Simulation summary

formula  symmetry  system  method  remark  result  measured
RbMgBiCl6  P312  neutral Ar interstitial, 27-atom cell  r²SCANh  -  computed largest spacing between adjacent energy levels near the Fermi level 4.777 eV; computed gap between the highest occupied and lowest unoccupied levels 4.777 eV  -
Ti4GeN2  Cmcm  -  PBEsol  -  N(E) within ~0.4 eV of EF 0.486 states/eV per atom  -
Pd2Si  Fm-3m  As substituting for Si, 1 in 8  HSE06  -  N(E) within ~0.4 eV of EF 0.422 states/eV per atom  -
rhombohedral Co₃Cu₅  R-3m  -  PBEsol  -  stiffness matrix element C13 104.9 GPa; stiffness matrix element C33 326.5 GPa; stiffness matrix element C44 64.29 GPa; maximum spin magnetic moment on a single atom 1.639 μB; Poisson's ratio (Voigt–Reuss–Hill average) 0.320; polycrystalline P-wave velocity 5.572 km/s  -
tetragonal Mg₄Co  I4/m  -  r2SCAN  -  N(E) within ~0.4 eV of EF 0.423 states/eV per atom  -
PtAu3  Pmm2  neutral Au vacancy (site 3 of 3), 32-atom cell  r2SCAN  -  mean radial displacement of the defect's first coordination shell (positive outward) -0.053 Å; largest atomic shift in the host crystal 0.132 Å  -
Sn₄TeS₇  -  neutral tin vacancy defect (next to 6 S) in a sheet, 36-atom simulation cell, with respect to the elemental phases  PBEsol  -  ΔEf 3.76 eV  -
Y9Al3S2O  P-3m1  -  r2SCAN  -  density 4.289 g/cm³; mean nearest-neighbor separation 2.659 Å; unit-cell parameter a 7.060 Å; cell parameter along the c axis 8.623 Å; average distance between O and its 6 nearest neighbours 2.366 Å; average distance between S and its 6 nearest neighbours 2.559 Å  -
orthorhombic Hg₂Zn₃S₂Te₃(100) slab  Imm2  film thickness 8.4 Å  TASK  -  ionization energy 5.20 eV  -
monoclinic Sc₅Sb₃PSe  Cm  -  r2SCAN  -  average distance between Sb and its 6 nearest neighbours 2.897 Å; average distance between P and its 6 nearest neighbours 2.736 Å  -
orthorhombic InGaAs₂  Cmmm  -  HSE06  -  E_f -0.33 eV atom⁻¹  -
monoclinic Hf₃TiS₄Se₄  Cm  -  r²SCAN+rVV10  -  mean atomic volume 23.2 Å^3/atom  -
rhombohedral Gd₃YO₆  R-3  substitutional nitrogen impurity at the oxygen site (site 2 of 2), doped with 8.33% nitrogen  DD-r²SCANH  doubtful  computed largest spacing between adjacent energy levels near the Fermi level 3.379 eV  -
orthorhombic Sc₃Si(010) slab  Pnma  film thickness 12.6 Å  r2SCAN  -  mean nearest-neighbor separation 2.717 Å; height difference between the highest and lowest nuclei in the film 11.54 Å; shortest interatomic distance 2.678 Å  -
Zr3O2  R-3c  (10-11) surface, 9.2 Å film  PBEsol  -  work function Φ 2.96 eV  -
cubic Sm₃YRh₄  Im-3m  -  LDA  -  magnetic moment per atom 2.03 Bohr magnetons per atom  -
monoclinic MoIr₄Cu₃Al₄  C2  -  r2SCAN  -  unit-cell parameter a 8.154 Å; b 4.644 Å; cell parameter along the c axis 8.709 Å  -
Pd9Cu2Bi  P4/mmm  neutral Pd vacancy (site 2 of 4), 24-atom cell  r2SCAN  -  N(E) within ~0.4 eV of EF 0.750 states/eV per atom  -
Al4CO4  Cmc21  Pt substituting for Al (site 1 of 3), 1 in 24  HSE06  -  computed largest spacing between adjacent energy levels near the Fermi level 2.064 eV; computed gap between the highest occupied and lowest unoccupied levels 1.626 eV; total spin magnetic moment of the cell 1 μB; maximum spin magnetic moment on a single atom 0.223 μB  -
monoclinic Y₂Zr₂O₇  C2/m  substitutional nitrogen impurity at the oxygen site (4-fold site), on 1 of 21 sublattice sites  HSE06  -  unit-cell parameter a 6.868 Å; b 9.577 Å; cell parameter along the c axis 5.596 Å; average bond length at the dopant site (4 nearest neighbors) 2.326 Å; ΔV/V (per-atom volumes) 1.062 %  -
tetragonal Fe₂NiZnN  P4/mmm  -  PBEsol  -  N(E) within ~0.4 eV of EF 0.819 states/eV per atom; spin polarisation near the Fermi level -25.81 %; VRH shear modulus G 97.48 GPa; E_VRH 251.1 GPa; stiffness matrix element C11 376.0 GPa; stiffness matrix element C12 87.82 GPa  -
orthorhombic Zr₂TiPt₄Si₄  Immm  -  PBEsol  -  bulk modulus B0 198 GPa  -
rhombohedral TaCoNiSi₃  R3m  -  LDA  doubtful: it includes the strain energy of another functional's geometry  E_f -0.53 eV atom⁻¹  -
tetragonal Sc₂VO₅  I-4  substitutional aluminum impurity at the vanadium site (4-fold site), on 1 of 5 sublattice sites  HSE06  doubtful  computed largest spacing between adjacent energy levels near the Fermi level 2.036 eV  -
trigonal Hf₂Sn₂S₃Se₅  P3m1  -  rVV10  -  computed largest spacing between adjacent energy levels near the Fermi level 0.367 eV; computed gap between the highest occupied and lowest unoccupied levels 0.367 eV  -
hexagonal YbZnSn(10-10) slab  P6₃mc  film thickness 11.9 Å  r2SCAN  doubtful  E_surf 1.27 J/m²  -
Mg2RhGa  P63/mmc  Si substituting for Ga, 1 in 8  r2SCAN  -  energy of substitution -0.33 eV  -
orthorhombic Ti₂TaNbO₈(001) slab  Immm  film thickness 10.1 Å  PBEsol  -  computed energy gap 0.00 eV  -
Bi2Te3-type In₂Te₃  R-3m  substitutional tantalum impurity at the indium site, on 1 of 14 sublattice sites  HISS  -  N(E) within ~0.4 eV of EF 0.144 states/eV per atom  -
GeAs₂  -  neutral antisite germanium on the arsenic sublattice (site 4 of 4) in a sheet, periodic cell with 48 atoms  r2SCAN  -  EA 4.82 eV  -
orthorhombic LiLaGe₂  Pnma  -  PBEsol  -  mean atomic volume 20.9 Å^3/atom  volume 21.35 Å³/atom (200 K, diffraction)
tetragonal Cs₂InCrI₂Cl₄  I4/mmm  -  r2SCAN  -  E_f -1.57 eV atom⁻¹  -